crystal & space group & system & measured & theory & remark & result \\
\hline
TaMoN & P4/nmm & - & - & r²SCAN & - & D(E) averaged from about 0.2 eV below to about 0.2 eV above E_F 0.255 states/eV per atom \\
B4NP3 & #160 & - & - & GGA-PBE & - & ΔE_f -0.27 eV per atom \\
BaSrZrTiO6 & Pmm2 & - & - & TPSS & - & ΔE_f -3.27 eV per atom \\
NbTaS4 & #187 & +1.6% biaxial strain parallel to (0001) & - & LDA & - & D(E) averaged from about 0.2 eV below to about 0.2 eV above E_F 0.906 states/eV per atom \\
MoHfN2 & #187 & +1.5% biaxial strain parallel to (11-20) & - & GGA-PBEsol & - & lattice strain Δd/d_0 of the (11-20) planes -1.310 % \\
AsSbSTe2 & Pm & - & - & GGA-PBEsol & - & ΔE_f -0.07 eV per atom \\
CoMnP & #62 & - & - & PW91 & - & D(E) averaged from about 0.4 eV below to about 0.4 eV above E_F 0.528 states/eV per atom; spin polarization near the Fermi level -13.91 %; largest atomic spin magnetic moment 2.511 Bohr magnetons \\
Lu2O2Se (lutetium oxyselenide) & #164 & - & - & r²SCAN+D3(BJ) & - & volume 15.7 Å³ per atom \\
thortveitite-type indium disilicate & - & -1.5% biaxial strain parallel to (100) & - & HSE06@PBE & - & calculated lowest direct band-gap energy E_dir 5.041 eV \\
ZnF2 (zinc fluoride) & #60 & - & - & GGA-PBEsol & doubtful & orientationally averaged effective hole mass (harmonic average) 3.352 m0 \\
TiIn2MgS6 & #146 & - & - & PET-OMat-S (machine-learned potential) & - & lowest q = 0 optical phonon frequency ν_opt (minus sign if imaginary) 64.31 cm⁻¹ \\
CuPt-ordered Ga2PAs & R3m & - & - & r²SCAN & - & volumetric mass density 4.748 g/cm³; average nearest-neighbor distance 2.383 angstrom \\
Pb3ZrSn2O9 & Pmm2 & +0.5% biaxial strain in the (001) plane & - & r²SCAN & - & energy difference ΔE with respect to the unstrained lattice 0.573 meV atom⁻¹; mean in-plane stress σ_∥ (positive = tensile) 1.308 GPa \\
orthorhombic iron diselenide & - & - & volume = 16.51 Å³/atom (148 K, diffraction) & PET-MAD-S 1.6 (machine-learned potential) & - & volume 16.5 Å³ per atom \\
Al2GaSrAs & #156 & - & - & LAK & doubtful: it includes the strain energy of another functional's geometry & ΔE_f -0.41 eV per atom \\
BaPCl & #9 & - & - & GGA-PBEsol & - & volume 29.5 Å³ per atom \\
WHfO5 & #6 & (010) plane strained biaxially by -3%, remaining dimensions unchanged & - & PET-OMat-S (machine-learned potential) & - & energy difference ΔE with respect to the unstrained lattice 33.72 meV atom⁻¹; mean in-plane stress σ_∥ (positive = tensile) -12.82 GPa \\
Sn2Cu3Ni3 & #166 & 10 GPa & - & r²SCAN & - & D(E) averaged from about 0.2 eV below to about 0.2 eV above E_F 0.387 states/eV per atom \\
ZrTi3Si4 & Pm & - & - & GGA-PBE & - & D(E) averaged from about 0.2 eV below to about 0.2 eV above E_F 0.300 states/eV per atom \\
CuIr & #221 & - & - & PET-OMAD-S (machine-learned potential) & - & ΔE_f 0.31 eV per atom \\
RuCo & #221 & - & - & RPBE & - & ΔE_f 0.35 eV per atom \\
Mg2Zn2STe3 & Pmm2 & - & - & GGA-PBEsol & - & ΔE_f -0.69 eV per atom \\
ZrS2 & P42/nmc & - & - & GGA-PBEsol & - & volume 20.0 Å³ per atom \\
NbBiBa2O6 & #38 & - & - & GGA-PBEsol & doubtful: it includes the strain energy of another functional's geometry & ΔE_f -2.50 eV per atom \\